DFT results

| formula | space group | system | functional | remark | result | measured |
|---|---|---|---|---|---|---|
| TaNbO5 | Pm | +1.5% uniaxial strain along [001] | DFT-LDA | - | computed Eg^dir 2.530 eV | - |
| zinc selenide | - | +2% strain along [111], no Poisson relaxation | GW (G0W0 from PBE) | - | computed band-gap energy 2.22 eV | unstrained ZnSe (F-43m): band gap 2.6 eV (300 K) |
| tetragonal PTO | P4mm | (110) in-plane biaxial strain of +0.8% | DFT (PBEsol) | doubtful | electron band mass 0.86 mₑ | - |
| In2Te5 | I4/m | - | r2SCAN meta-GGA | - | computed Eg^dir 1.404 eV | - |
| β-Si3N4 | P63/m | +2% biaxial strain in the (10-10) plane | DFT (PBEsol) | - | computed Eg^dir 4.099 eV | unstrained Si3N4 (cubic spinel, Fd-3m): band gap 4.8 eV (powder, soft X-ray absorption and emission spectroscopy) |
| InGaAs2 | R-3m | on the lattice of InGaTe2 | RPBE | - | density of states N(E) averaged over approximately EF ± 0.2 eV 0.771 states/eV per atom; mean Fermi velocity ⟨vF⟩ 6.068 10⁵ m/s | - |
| Tl3ClBr2 | P-6m2 | -1.2% biaxial strain in the (0001) plane | DFT (PBE) | - | volume per atom 36.8 A^3/atom | - |
| NbTiO4 | Pmn21 | fixed NbWO4 cell | r2SCAN meta-GGA | - | average nearest-neighbour interatomic distance 1.964 Å; mean bond length between the Ti site and its 6 nearest neighbours 1.995 Å | - |
| MgSc2GeO6 | P21/c | P = 10 GPa | r²SCAN+D3(BJ) | - | average high-frequency dielectric constant 4.216; static refractive index n(0) averaged over directions 2.053 | - |
| β-InSe | P63/mmc | +1.5% biaxial strain in the (0001) plane | PBEsol+D3(BJ) | without LO-TO splitting | highest phonon wavenumber at q = 0 (without LO–TO splitting) 233 1/cm | unstrained InSe (P63/mmc): highest zone-centre phonon 227 cm⁻¹ (micro-Raman at room temperature) |
| Cu2InAlO4 | P-3m1 | - | SevenNet-0 (machine-learned potential) | - | volume per atom 12.2 A^3/atom | - |
| Mo2GaC MAX phase | P63/mmc | biaxially strained by +1.5% in the (0001) plane, cell otherwise fixed | DFT (PBEsol) | - | density of states N(E) averaged over approximately EF ± 0.2 eV 0.582 states/eV per atom; strain energy Es 6.895 meV atom⁻¹; mean in-plane normal stress in the tension-positive convention 5.794 GPa | - |